Computed values

Al2 Nb1 Pt1 (space group P4/mmm), +1.5% strain along [001], no Poisson relaxation
functional: HSE06
lowest zone-center optical phonon frequency (negative if imaginary): 88.53 1/cm

Ru2 Ta1 V3 (space group P4/mmm)
functional: r²SCAN
density of states N(E) averaged over approximately EF ± 0.2 eV: 1.107 states/eV per atom
direction-averaged Drude plasma frequency: 4.305 eV
Drude plasma frequency for light polarized in the basal plane: 4.374 eV
Drude plasma energy ħω_p along the c axis: 4.164 eV
directionally averaged resistivity–mean free path product: 9.378 10⁻¹⁶ Ω m²
in-plane ρλ product: 9.528 10⁻¹⁶ Ω m²

Au1 Bi2 Ga1 (space group R3m), P = 1.5 GPa
functional: r2SCAN+D4
density of states N(E) averaged over approximately EF ± 0.2 eV: 0.482 states/eV per atom
mean Fermi velocity ⟨vF⟩: 6.442 10⁵ m/s

LaPtP (space group P-6m2)
functional: r²SCAN
formation energy: -1.55 eV atom⁻¹

LaFe2Ge2 (space group I4/mmm)
functional: PET-OMAD-S (machine-learned potential)
remark: without LO-TO splitting
highest phonon wavenumber at q = 0 (without LO–TO splitting): 301 1/cm

Sc2Te (space group I4/mmm), +3% biaxial strain in the (001) plane, other dimensions held
functional: BEEF-vdW
density of states N(E) averaged over approximately EF ± 0.2 eV: 1.150 states/eV per atom
E(ε) − E(0): 17.56 meV per atom
mean in-plane stress σ∥ (positive = tensile): 3.824 GPa

Pd1 Ru4 Si5 (space group P4/mmm)
functional: HSE06
computed bandgap energy: 0.00 eV

Heusler TaCo2Ga, under biaxial strain of -1.2% in the (001) plane
functional: HSE06
V/N: 12.9 A^3/atom
expt.: unstrained TaCo2Ga (Fm-3m): volume = 12.99 Å³/atom (diffraction)